Calculated properties

Q: What does phonons alone in r2SCAN, at 300 K give for hexagonal TiBeSi in P-6m2, no. 187?
A: The r2SCAN electron mean free path at 300 K is 18.4 nm.

Task: estimate the r2SCAN result for trigonal Cu<sub>2</sub>Al<sub>3</sub> in P-3m1, no. 164.
Answer: solar absorptance of a flat surface 37 %, −Re(ε)/Im(ε) at a wavelength of 800 nm 0.00, reflectance R at λ = 800 nm 60 %, visible light transmittance of a film 10 nm thick 16 % and polarization contrast in reflectance at 800 nm 13 points

Task: estimate the r2SCAN+rVV10 result for wurtzite AlN in P6<sub>3</sub>mc, no. 186.
Answer: D<sub>calc</sub> 3.28 g/cm³, E<sub>compound</sub> − E<sub>competing</sub> phases -1655 meV/atom and cohesive energy of the solid 5.95 eV per atom
Measurements on AlN (P63mc) find a density of 3.25 g/cm³ (ceramic) and a cohesive energy of 267 kcal/mol (four-coordinate structure).

Q: What does r2SCAN give for WP2 in C2/m?
A: The D<sub>calc</sub> is 9.25 g/cm³, the cohesive energy of the solid is 5.30 eV per atom and the electronic DOS g(E<sub>F</sub>) is 0.25 per eV per atom.
Experimentally, it has a density of 9.3 g/cm³ (α).

Q: What does r2SCAN give for NiAs-type PtSb in P6<sub>3</sub>/mmc, no. 194?
A: The photon-energy span of the hyperbolic band is 0.00 eV, the CIE 1976 a,b chroma is 6, the L* is 86, the a* (redness/greenness) is -1, the b* color value (+ yellow, − blue) is 6 and the minimum ħω_p over polarizations is 6.48 eV.

Q: What does r2SCAN give for Cs2(NO2)Cl in Pmm2?
A: The electronic contribution to the dielectric constant from r2SCAN is 2.57.

Task: estimate the HSE06 result for NbSBr3 in P63/m.
Answer: calculated band gap 1.78 eV

Q: What does r2SCAN give for monoclinic CsP<sub>2</sub> in P2<sub>1</sub>/m, no. 11?
A: The plasma frequency anisotropy ω<sub>p</sub>,max/ω<sub>p</sub>,mid is 8.7.

Task: estimate the the Bethe-Salpeter equation (on r2SCAN's bands) result for cubic KMgRhF<sub>6</sub> in F-43m, no. 216.
Answer: BSE-calculated electron–hole binding energy of the lowest-lying spin-singlet exciton 4.408 eV, splitting between the lowest singlet and the first non-dark singlet 3628 meV and singlet–triplet energy gap ΔE<sub>ST</sub> 605.9 meV

Q: What does HSE06 give for trigonal Cs<sub>3</sub>Tl(TeO<sub>3</sub>)<sub>2</sub> in P3m1, no. 156?
A: The calculated E<sub>g</sub> (direct) is 3.32 eV, the D<sub>calc</sub> is 5.10 g/cm³ and the E<sub>compound</sub> − E<sub>competing</sub> phases is 31 meV/atom.

Q: What does r2SCAN, from the Fermi surface give for HfNb2H4 in I41/a?
A: The mean plasma energy ħω_p is 3.63 eV.

Q: What does HSE06 give for monoclinic Cs<sub>2</sub>AgI<sub>5</sub> in Pm, no. 6?
A: The calculated band gap is 1.85 eV.

Task: estimate the the Wannier-Mott model (on r2SCAN's masses and permittivity) result for W2TcAsSe5 in Cm.
Answer: effective Bohr radius of the Mott-Wannier exciton 15.0 Å and excitonic binding energy E<sub>B</sub> from the Mott–Wannier model 0.035 eV

Q: What does r2SCAN+rVV10 give for hexagonal HCl in P6<sub>3</sub>/m, no. 176?
A: The D<sub>calc</sub> is 1.61 g/cm³, the E<sub>compound</sub> − E<sub>competing</sub> phases is 18 meV/atom and the cohesive energy of the solid is 2.44 eV per atom.
Measurements on HCl (cubic, Fm-3m) find a density of 1.469 g/cm³ (107 K).

Q: What does r2SCAN give for tetragonal LaAu<sub>2</sub>Ge<sub>2</sub> in I4/mmm, no. 139?
A: The net spin moment is 0.00 Bohr magnetons per atom.

Q: What does DD-r2SCANH with spin-orbit coupling give for tetragonal Cs<sub>2</sub>PbF<sub>4</sub> in I4/mmm, no. 139?
A: The energy by which the lowest direct gap exceeds the band gap with the DD-r2SCANH functional is 0.00 eV.

Task: estimate the r2SCAN result for hexagonal HfN in P6<sub>3</sub>/mmc, no. 194 (substrate: GaN(0001)).
Answer: epitaxial strain on GaN(0001) (best simple match) 0.4 %, misfit strain for the best symmetry-preserving match to GaN(0001) 0.4 %, lattice mismatch strain with GaN(0001) for the best simple match that retains symmetry 0.4 % and minimum matching area on GaN(0001) within 2% lattice mismatch 9.00 Å²

Q: What does G₀W₀@r2SCAN (without spin-orbit coupling, for such light atoms) give for orthorhombic B<sub>2</sub>O<sub>3</sub> in Fdd2, no. 43?
A: The calculated minimum direct band gap (G0W0+SOC) is 9.76 eV and the calculated energy of the minimum direct gap above E<sub>g</sub> in G₀W₀ with SO coupling is 0.19 eV.

Task: estimate the r2SCAN result for rhombohedral Y<sub>3</sub>ScGe<sub>3</sub> in R3c, no. 161.
Answer: net spin moment 0.00 Bohr magnetons per atom

Q: What does r2SCAN+rVV10 give for trigonal (AsI<sub>3</sub>)(PI<sub>3</sub>) in P3, no. 143?
A: The net spin moment is 0.00 Bohr magnetons per atom.

Q: What does time-dependent LDA give for rhombohedral LiPF<sub>6</sub> in R-3, no. 148?
A: The position of the main maximum of −Im(1/ε) in TD-DFT is 25.1 eV.

Task: estimate the r2SCAN+rVV10 result for CsCl-type RbI.
Answer: average volume per atom 41.7 Å³ per atom
As measured, RbI (Fm-3m) has a volume of 49.21 Å³/atom (diffraction).

Task: estimate the r2SCAN result for Sr5Ge3 in I4/mcm.
Answer: D<sub>calc</sub> 4.14 g/cm³, cohesive energy of the solid 3.24 eV per atom and electronic DOS g(E<sub>F</sub>) 0.249 per eV per atom

Q: What does PBEsol with the coupling to phonons give for Zr3Sb in Pm-3n?
A: The Sommerfeld coefficient is 27.52 mJ/(mol K²).

Task: estimate the HSE06 result for rhombohedral TlAgSb<sub>2</sub>Te<sub>4</sub> in R-3m, no. 166.
Answer: calculated E<sub>g</sub> (direct) 0.60 eV

Task: estimate the r2SCAN result for orthorhombic TlCuHfSe<sub>3</sub> in Cmcm, no. 63.
Answer: optical dielectric constant 10.84

Q: What does r2SCAN give for BaZnOS in Cmcm?
A: The optical dielectric constant is 4.79.

Task: estimate the r2SCAN+rVV10 result for low-pressure Mg<sub>3</sub>BN<sub>3</sub>.
Answer: net spin moment 0.00 Bohr magnetons per atom

Q: What does r2SCAN give for orthorhombic Li<sub>2</sub>Sb in Pmmn, no. 59?
A: The formation energy per atom is -0.66 eV per atom.

Task: estimate the HSE06, on the structure from r2SCAN, of the electrons alone, at long wavelengths result for beta-NaGaO<sub>2</sub>.
Answer: HSE06 refractive index 1.662 and HSE06 birefringence 0.017

Task: estimate the an optimally tuned hybrid (PBE-based) result for orthorhombic NaY(O<sub>2</sub>)<sub>2</sub> in Fddd, no. 70.
Answer: tuned short-range exact-exchange mixing parameter 38.2 % and Wannier function spread (tuning orbital) 1.77 Å²

Task: estimate the r2SCAN+rVV10 with independent particles and HSE06's gap, where absorption reaches 1 per μm result for Li5TiP3 in C2/m (remark: by direct transitions alone, 0.33 eV above the indirect gap).
Answer: photon energy at which the absorption coefficient reaches 1 μm⁻¹ 1.58 eV